We ran PBEsol on tetragonal germanium(IV) oxide (biaxially strained by -0.5% in the (001) plane) and found that its static dielectric constant ε_0 is 13.6. As measured, unstrained GeO2 (P42/mnm) has a static permittivity of 14.5 (single crystal, in the basal plane, infrared reflectance).
When ordered ZnS0.5Se0.5 (space group P-4m2, #115) (+2% equibiaxial strain in (001), other strain components zero) is calculated with PBE, the static dielectric constant ε_0 is 10.8.
When strontium gallium tantalate (Sr2GaTaO6) (space group I4/m, #87) is calculated with PBEsol, the static dielectric constant ε_0 is 27.1. In the lab, Sr2GaTaO6 (complex perovskite) shows a static permittivity of 27 (at microwave frequency).
We ran r2SCAN on calcite-type zinc(II) carbonate (+1.6% equibiaxial strain in (0001), other strain components zero) and found that its static dielectric constant ε_0 is 10.7. Measurements on unstrained ZnCO3 (smithsonite, R-3c) find a static permittivity of 9.5.
We ran PBE+D3(BJ) on tetragonal hafnium(IV) oxide and found that its static dielectric constant ε_0 is 119.0. Measurements on HfO2 (phase not stated) find a static permittivity of 25 (298 K).
We ran PBE on cubic boron monoarsenide (space group F-43m, #216) (biaxially strained by +0.5% in the (001) plane) and found that its static dielectric constant ε_0 is 10.0.
We ran PBEsol on KAuS (space group Cmcm) (-0.8% uniaxial strain along [001]) and found that its static dielectric constant ε_0 is 10.0.
We ran RPBE+D4 on aluminium nitride (AlN) (shear strain of +2.4% between the [0001] and [1-100] directions) and found that its static dielectric constant ε_0 is 8.4. As measured, unstrained AlN (wurtzite, P63mc) has a static permittivity of 8.5 (300 K).
When magnesium aluminium oxide (MgAl2O4) (space group R3m, #160) is calculated with PBE, the static dielectric constant ε_0 is 9.0. Experimentally, MgAl2O4 (Fd-3m) has a static permittivity of 7.99 (microwave measurement).
When Mg2ZnO3 (space group P-3m1) is calculated with r2SCAN, the static dielectric constant ε_0 is 13.5.
We ran PBE on Cl3 K2 Na1 (space group P-3m1, #164) (biaxially strained by -2.4% in the (0001) plane) and found that its static dielectric constant ε_0 is 5.7.
We ran PBEsol on antifluorite dilithium oxide and found that its static dielectric constant ε_0 is 7.4. In experiments on it, the static permittivity is 6 (at 7-15 GHz, before irradiation, microwave cavity perturbation).
We ran PBEsol on α-aluminium trifluoride (space group R-3c, #167) (biaxially strained by +2% in the (0001) plane) and found that its static dielectric constant ε_0 is 4.8. Experimentally, unstrained AlF3 (R-3c) has a static permittivity of 6.
When ordered Mg0.5Zn0.5O (space group Pmc2_1, #26) is calculated with r2SCAN, the static dielectric constant ε_0 is 7.0.
When cubic cadmium difluoride is calculated with r2SCAN, the static dielectric constant ε_0 is 7.9. In experiments on it, the static permittivity is 8.33 (300 K, at 0.1-10 MHz).
When tetragonal perovskite lead(II) titanate (biaxially strained by +2% in the (001) plane) is calculated with PBEsol, the static dielectric constant ε_0 is 278.2. In the lab, unstrained PbTiO3 (tetragonal perovskite, P4mm) shows a static permittivity of 200 (298 K).
When ordered Sn0.25Si0.75C (space group P-43m, #215) is calculated with PBEsol, the static dielectric constant ε_0 is 11.6.
When hafnium germanate (HfGeO4) (space group Cmmm, #65) is calculated with PBE, the static dielectric constant ε_0 is 22.0.
We ran PBEsol on B4 magnesium monoxide (biaxially strained by +2.25% in the (0001) plane) (remark: doubtful: it relaxed to a cell whose proportions differ from the given one's by over 8%) and found that its static dielectric constant ε_0 is 9.5. Experiment gives unstrained MgO (Fm-3m) a static permittivity of 9.8 (bulk).
When ordered Ga0.25Al0.75N (space group P-4m2, #115) (at 20 gigapascals) is calculated with PBEsol, the static dielectric constant ε_0 is 8.1.
When spinel trisilicon tetranitride is calculated with PBE, the static dielectric constant ε_0 is 12.8. As measured, Si3N4 (amorphous) has a static permittivity of 7 (low-frequency).
We ran PBEsol on Al2 Ga3 In1 P6 (space group P-4m2, #115) (biaxially strained by -3% in the (110) plane) (remark: doubtful) and found that its static dielectric constant ε_0 is 12.1.
We ran PBEsol on ordered Sn0.25Si0.75O2 (space group Cmmm, #65) (uniaxial [100] strain of -1.2%) and found that its static dielectric constant ε_0 is 13.8.
When A-type scandium sesquioxide is calculated with PBE, the static dielectric constant ε_0 is 30.7. Experimentally, Sc2O3 (bixbyite, Ia-3) has a static permittivity of 14.
When Ba1 O6 Sb1 Ta1 (space group F-43m, #216) (using the SrTaSbO6 cell parameters) is calculated with PBEsol, the static dielectric constant ε_0 is 18.6.
When CsCl-type rubidium chloride (uniaxial [110] strain of +3.6%, laterally clamped) is calculated with PBEsol, the static dielectric constant ε_0 is 9.0. In the lab, unstrained RbCl (NaCl structure, Fm-3m) shows a static permittivity of 4.9 (300 K).
When zinc silicon nitride (ZnSiN2) (space group R3m, #160) is calculated with PBE+D3(BJ) (remark: doubtful), the static dielectric constant ε_0 is 10.8.
We ran PBEsol on Ag2WO4 (space group Fd-3m) and found that its static dielectric constant ε_0 is 10.3.
When Ga1 In1 O6 Sc2 (space group P-3m1, #164) (uniaxial [0001] strain of +0.75%) is calculated with PBE, the static dielectric constant ε_0 is 31.8.
When ordered Cd0.5Zn0.5S (space group P-4m2, #115) (biaxially strained by +0.5% in the (110) plane) is calculated with PBE, the static dielectric constant ε_0 is 10.0.
We ran PBE on rock-salt BaS (space group Fm-3m) (-1% uniaxial strain along [001]) and found that its static dielectric constant ε_0 is 14.8. As measured, unstrained BaS (Fm-3m) has a static permittivity of 11.3.
When 2H delafossite copper aluminum dioxide (biaxially strained by +1.2% in the (0001) plane) is calculated with r2SCAN, the static dielectric constant ε_0 is 9.1. In experiments on unstrained CuAlO2 (R-3m), the static permittivity is 9.3 (single crystal, in the basal plane, infrared reflectance and fringe fit).